{"compound": "ZnWO4", "space_group": "#88", "method": "HSE06 hybrid DFT", "calculated band-gap energy [eV]": 3.62}
{"compound": "Cs2SnPbSe6", "space_group": "#1", "system": "+2% biaxial strain in the (001) plane, other dimensions held", "method": "HSE06 hybrid DFT", "remark": "doubtful: it relaxed to a cell whose proportions differ from the given one's by over 8%", "calculated band-gap energy [eV]": 1.42}
{"compound": "Cs2PbHgCl6", "space_group": "#123", "system": "P4/mmm order with 33% unlike pairs", "method": "PBEsol+D3", "calculated band-gap energy [eV]": 0.56}
{"compound": "AuCu2GaS4", "space_group": "C2", "method": "HSE06 hybrid DFT", "calculated band-gap energy [eV]": 0.00}
{"compound": "BeHg2Te3", "space_group": "#36", "method": "LDA (VWN)", "calculated band-gap energy [eV]": 0.26}
{"compound": "Mg2Cd4Se2S3Te", "space_group": "#8", "system": "+5.4% shear strain between [100] and [010]", "method": "evGW@r2SCAN", "calculated band-gap energy [eV]": 2.39}
{"compound": "bronze-phase TiO2", "observed": "band gap 3.0 eV (TiO2 (B), n-type)", "method": "HSE06 hybrid DFT", "calculated band-gap energy [eV]": 4.44}
{"compound": "C2H6Cd", "space_group": "#14", "system": "+2.25% shear strain between [010] and [100]", "method": "HSE06+D3", "calculated band-gap energy [eV]": 4.84}
{"compound": "Hf2Ir2Co2GaAl", "space_group": "#115", "system": "-2.4% biaxial strain in the (001) plane, other dimensions held", "method": "DFT (PBEsol)", "calculated band-gap energy [eV]": 0.00}
{"compound": "Mg2RuH6", "space_group": "Fm-3m", "system": "+2% uniaxial strain along [111], other dimensions held", "method": "B1WC", "calculated band-gap energy [eV]": 4.36}
{"compound": "AlGaNAs", "space_group": "#25", "method": "HSE06 hybrid DFT", "calculated band-gap energy [eV]": 0.00}
{"compound": "CrNi3Te4", "space_group": "#160", "system": "spins parallel", "method": "HSE06 hybrid DFT", "calculated band-gap energy [eV]": 0.00}
{"compound": "sellaite (MgF2)", "system": "+1% biaxial strain in the (110) plane", "observed": "unstrained MgF2 (P42/mnm): band gap 12.4 eV (reflectance)", "method": "GW (G0W0@PBEsol)", "calculated band-gap energy [eV]": 11.28}
{"compound": "zinc-blende HgS", "system": "-0.75% biaxial strain in the (001) plane", "observed": "HgS (F-43m): optical gap 0.54 eV (film, absorption edge from transmission and reflection)", "method": "HSE06 hybrid DFT", "calculated band-gap energy [eV]": 0.40}
{"compound": "Na2LiRhH6", "space_group": "P-3m1", "method": "PBEsol+DMFT", "calculated band-gap energy [eV]": 2.62}
{"compound": "Ga5AlSb3As3", "space_group": "#156", "method": "HSE06 hybrid DFT", "calculated band-gap energy [eV]": 0.26}
{"compound": "TlPb2F5", "space_group": "#139", "system": "on the lattice of CsPb2F5", "method": "HSE06 hybrid DFT", "calculated band-gap energy [eV]": 4.74}
{"compound": "HfZr3Pb2As2", "space_group": "P-3m1", "system": "P-3m1 order with 0% unlike pairs", "method": "HSE06 hybrid DFT", "calculated band-gap energy [eV]": 0.00}
{"compound": "C22H14", "space_group": "#2", "observed": "optical gap 1.78 eV (10 K, reflectance and transmission)", "method": "r2SCAN+D3(BJ)", "remark": "doubtful: the cell isn't fully relaxed", "calculated band-gap energy [eV]": 0.63}
{"compound": "Pb5STe2Se2", "space_group": "#44", "system": "+1.5% uniaxial strain along [010]", "method": "HSE06 hybrid DFT", "calculated band-gap energy [eV]": 0.82}
{"compound": "B20 CoGe", "space_group": "P213", "system": "-0.75% biaxial strain in the (111) plane", "observed": "unstrained CoGe (P213): band gap 0 eV (metallic, no gap)", "method": "HSE06 hybrid DFT", "calculated band-gap energy [eV]": 0.00}
{"compound": "AgZn2GaO4", "space_group": "Aem2", "method": "HSE06 hybrid DFT", "calculated band-gap energy [eV]": 1.55}
{"compound": "Sn4Pb2STe5", "space_group": "P3m1", "method": "PBE0", "remark": "doubtful: the cells may differ in a second way, such as a distortion that only some of them made, so their differences needn't come from the stated change", "calculated band-gap energy [eV]": 0.94}
{"compound": "Na5InF8", "space_group": "#82", "method": "DFT (PBEsol)", "calculated band-gap energy [eV]": 4.55}